Dy2Mo3O10(SeO3)2·H2O (P21/m): calculated and measured properties

### Volume
| source | value | notes |
|---|---|---|
| r²SCAN | 13.06 Å³/atom | calculated |
| experiment | 13.03 Å³/atom | 293 K, diffraction |